DFT results

Calculations on wurtzite gallium arsenide in P6_3mc with PBEsol yield a unit-cell parameter a of 4.011 Å, a c-axis lattice parameter of 6.607 Å, a density of 5.219 g/cm3, an average nearest-neighbor distance of 2.461 Å and a minimum Ga–neighbor distance d_min of 2.461 Å. In the lab, it shows a = 3.989, c = 6.564 Å (powder). In the lab, GaAs (cubic, F-43m) shows a density of 5.31 g/cm³ (298 K).
With PBE, we obtain for Co1 Ni1 Ru2 in P4/mmm (in the Fe2CoNi lattice) an average nearest-neighbor distance of 2.467 Å and an average distance from the Ru site to its 14 nearest neighbors of 2.636 Å.
Calculations on Ba3Zr2S7 in I4/mmm with PBE yield a calculated minimum direct band gap of 0.815 eV. Experiment gives Ba3Zr2S7 (P42/mnm) a band gap of 1.28 eV (single crystal, 295 K, photoluminescence peak).
With PBE0@PBE, we obtain for wurtzite-derived zinc silicon nitride a calculated minimum direct band gap of 5.647 eV.
Calculations on Sn3C2Ge in I-4m2 with PBE yield a D(E) averaged from about 0.2 eV below to about 0.2 eV above EF of 0.314 states/eV per atom.
With PBEsol, we obtain for L10 iron palladium in P4/mmm (under 2.5 GPa) a ΔV/V0 of -1.230 %.
Calculations on rock-salt lead selenide in Fm-3m with PBEsol (remark: doubtful: it includes the strain energy of another functional's geometry) yield an energy per atom referenced to the Pm-3m structure of -219.2 meV atom⁻¹.
Calculations on TiGeO4 in P-4m2 (at 8 GPa) with PBE yield an average volume per atom of 10 Å^3/atom.
With SevenNet-l3i5 (machine-learned potential), we obtain for Ge1 O4 Si1 in Cmmm (-2.4% [100] uniaxial strain) an average volume per atom of 9 Å^3/atom.
With PBE+D3(BJ), we obtain for Mo1 Re1 S2 Se2 in Cm ((100) in-plane biaxial strain of -0.8%) an average volume per atom of 18 Å^3/atom.
With PBEsol, we obtain for Au1 Cu1 Sn8 in C222 (+2% [100] uniaxial strain) an average volume per atom of 24 Å^3/atom.
Calculations on Al6 Cu2 Rh1 in I4/mmm (under 3 GPa) with LDA yield an average volume per atom of 15 Å^3/atom.
With PBE+D3(BJ), we obtain for Mo3 S6 Se2 V1 in Pm a D(E) averaged from about 0.4 eV below to about 0.4 eV above EF of 0.259 states/eV per atom.
With MACE-MPA-0 (machine-learned potential), we obtain for Bi1 O2 S1 Sc1 in I4mm (in the ScBiO2Se lattice) (remark: without LO-TO splitting) an ω_max(Γ) of 489 cm⁻¹.
Calculations on Al2 Ga5 In1 S8 in P3m1 with PET-OMAD-S+D3(BJ) (machine-learned potential) (remark: without LO-TO splitting) yield an ω_max(Γ) of 451 cm⁻¹.
With HSE06, we obtain for zinc-blende gallium phosphide a calculated energy band gap of 2.3 eV. In experiments on it, the band gap is 2.26 eV (cubic, 300 K).
With HSE06@PBE, we obtain for Y2O3 (yttrium oxide) in R-3c a calculated energy band gap of 6.2 eV. As measured, Y2O3 (cubic, Ia-3) has a band gap of 5.6 eV.
Calculations on RuCo2NiSi8 in R3m (-3% uniaxial strain along [0001], other dimensions held) with PBE yield an average nearest-neighbor distance of 2.289 Å, a shortest Co–X distance (X in the first shell) of 2.229 Å and a maximum distance from Co to its first-shell neighbors of 2.330 Å.
With WC, we obtain for Pt2Si in P63/mmc (at 20 GPa) a D(E) averaged from about 0.2 eV below to about 0.2 eV above EF of 0.459 states/eV per atom.
With PBEsol, we obtain for In3GaAl2Sb6 in P-4m2 a formation energy per atom of -0.1 eV per atom.
With PET-OMat-S (machine-learned potential), we obtain for 3R-calcium disilicide ((0001) in-plane biaxial strain of -1.2%) (remark: without LO-TO splitting) an ω_max(Γ) of 427 cm⁻¹. In the lab, unstrained CaSi2 (layered Zintl phase, R-3m) shows a highest zone-centre phonon of 415 cm⁻¹ (powder, Raman spectroscopy).
With LAK, we obtain for α-tin (remark: without LO-TO splitting) an ω_max(Γ) of 180 cm⁻¹. Measurements on Sn (alpha (diamond cubic), Fd-3m) find a highest zone-centre phonon of 196.7 cm⁻¹ (film, 300 K, Raman mapping).
Calculations on KLaZrBiO6 in F-43m with MACE-MPA-0 (machine-learned potential) yield an average volume per atom of 15 Å^3/atom.
Calculations on Ga3AlN4 in Cm with PBEsol yield an average volume per atom of 11 Å^3/atom.
With LDA, we obtain for C1 Co4 Mn4 N1 in P4/mmm (remark: doubtful) an average volume per atom of 10 Å^3/atom.
Calculations on O6 Ti1 Zr2 in P-3m1 with HSE06 yield a calculated minimum direct band gap of 3.635 eV.
Calculations on MnFeCoNi5 in Pmm2 with MEAM (force field) yield a bulk modulus K of 186 GPa.
With r2SCAN, we obtain for an atomically thin sheet of MoS2 (molybdenum disulfide) (biaxially strained in plane by +2.4%) (remark: without LO-TO splitting) an ω_max(Γ) of 458 cm⁻¹.
Calculations on an atomically thin sheet of As1 N2 Sb1 (biaxially strained in plane by +2.25%) with revPBE yield an ionization energy of 4.7 eV.
With PBE, we obtain for ScTaO4 (scandium tantalate) in P2_1 (-0.5% [100] uniaxial strain) a calculated energy band gap of 3.2 eV.
With PBE+D3(BJ), we obtain for Cd2 Mg1 Te5 Zn2 in R3m a direction-averaged hole mass mh (harmonic mean) of 0.215 m_0.
Calculations on In4PAs3 in Cmmm with LDA yield a D(E) averaged from about 0.2 eV below to about 0.2 eV above EF of 0.583 states/eV per atom.